LaMnCoP2 (space group I-4m2)
functional: r²SCAN
volume: 16 Å³/atom

Ta3NbTi2C6 (space group P3m1)
functional: r²SCAN
volume: 11 Å³/atom

Tl2SiSe3 (space group P-1), -2.4% biaxial strain parallel to (001)
functional: r²SCAN
volume: 29 Å³/atom

Ti3Ag (space group Pm-3n), -3% biaxial strain parallel to (001)
functional: DFT-LDA
volume: 15 Å³/atom
measured: unstrained Ti3Ag (P4/mmm): volume = 17.31 Å³/atom (diffraction)